Computed values

Compound & Space group & Functional & Volume [Å³/atom] & measured \\
\hline
C15 Cr2Zr & Fd-3m & r²SCAN & 14.9 & volume 15.65 Å³/atom (diffraction) \\